DFT (r2SCAN) run on PbSnAs2 (P3m1, #156) finished: density = 6.57 g/cm³, energy above competing phases = 12 meV/atom, cohesive energy = 3.02 eV/atom, states at Fermi level = 0.02 per eV per atom
DFT (r2SCAN) run on W3Ir2B13 (P-6m2, #187) finished: volume = 9 Å³/atom
r²SCAN+U run on V4O7 (P-1) finished: largest atomic moment = 1.32 μB, magnetisation = 0.63 T, lead of parallel spins over the best other order = 19.7 meV per magnetic atom
DD-r²SCANH with spin-orbit coupling run on Rb2ScCl5 (P4/mmm) finished: excess of the least direct gap over the band gap by DD-r2SCANH = 0.06 eV
DFT (r2SCAN) run on FeCo2Rh (Fm-3m, #225) finished: largest atomic moment = 3.07 μB, magnetisation = 1.88 T, size of the spin polarisation at Fermi level = 70 %, lead of parallel spins over the best other order = 275 meV per magnetic atom
DFT (r2SCAN) run on V2WOs (Fm-3m, #225) finished: shear modulus = 143 GPa, Young's modulus = 368 GPa
DFT (r2SCAN) run on KCuF3 (Pm-3m) finished: formation energy = -2.4 eV/atom
DFT (r2SCAN) run on NaMn4AsS3 (Pmm2) finished: magnetic moment = 0.0 μB/atom
DFT (r2SCAN) run on AgTcO4 (I41/amd, #141) finished: density = 4.85 g/cm³, energy above competing phases = 41 meV/atom, cohesive energy = 4.60 eV/atom
PBEsol, from the elastic constants run on TiWP (Pnma, #62) finished: longitudinal sound speed of a polycrystal = 5.99 km/s, shear sound speed of a polycrystal = 3.15 km/s, Debye temperature from the elastic constants = 430 K
DFT (r2SCAN) run on Cs2GaAlH4 (Amm2) finished: magnetic moment = 0.0 μB/atom
DFT (r2SCAN) run on Li2MoO4 (I-4, #82) finished: formation energy = -2.3 eV/atom [measured: Li2MoO4 (R-3): formation enthalpy -1520 kJ/mol (298.15 K, National Bureau of Standards evaluation of thermochemical measurements)]
r²SCAN+rVV10 run on KErTe2 (R-3m, #166) (remark: 4f moments left out) finished: magnetic moment = 0.0 μB/atom
DFT (r2SCAN) run on Cs2HgMnCl6 (Fm-3m, #225) finished: volume = 28 Å³/atom
DFT (r2SCAN) run on Mn3NiZnGa (Amm2, #38) finished: largest atomic moment = 3.82 μB, magnetisation = 1.72 T, size of the spin polarisation at Fermi level = 14 %, lead of parallel spins over the best other order = 47 meV per magnetic atom
DFT (r2SCAN) run on Ti2TcAl (Fm-3m, #225) finished: shear modulus = 71 GPa, Young's modulus = 188 GPa